Formula & Space group & System & Method & Remark & Calculated band gap [eV] & measured \\
\hline
ordered GaAs$_{0.8}$Sb$_{0.2}$ & I$\bar{4}$ & cell parameters taken from In$_{5}$As$_{4}$Sb & r2SCAN0 & doubtful: the run may have ended in a false, metastable or unconverged electronic or spin state & 0.4 & - \\
LiAgAl$_{2}$Te$_{4}$ & I$\bar{4}$ & - & WC & - & 1.8 & - \\
KNaCdSnS$_{4}$ & I$\bar{4}$ & - & revPBE0+SOC & - & 3.8 & - \\
LiAuP2 & C2/m & - & sX-LDA & - & 0.4 & - \\
GaS & R-3m & -1% uniaxial strain along [0001] & evGW@r2SCAN & - & 2.8 & GaS (3-layer polytype, R-3m): band gap = 2.55 eV (film, room-temperature photoluminescence) \\
ordered Mo$_{0.375}$W$_{0.625}$ & Cmmm & cell parameters taken from Ta$_{3}$W$_{5}$ & HSE06 & - & 0.0 & - \\
InAl$_{2}$B$_{2}$N$_{5}$ & Imm2 & +1.5% [001] uniaxial strain & HSE06 & - & 3.3 & - \\
Y$_{2}$HfInN & P4/mmm & - & r²SCAN & - & 0.0 & - \\
In4SeS5 & Cm & - & HSE06+D3(BJ) & - & 1.6 & - \\
In3AlNSb3 & Amm2 & +4.5% shear strain between [010] and [001] & HISS & - & 0.0 & - \\
wurtzite ZnSe & - & - & PBE0 & - & 3.1 & band gap = 2.8 eV (wurtzite, 0 K, direct) \\
A-type Y$_{2}$O$_{3}$ & - & +1.5% [1$\bar{1}$00] uniaxial strain & PBEsol & - & 4.1 & unstrained Y2O3 (Ia-3): band gap = 5.6 eV (approximate) \\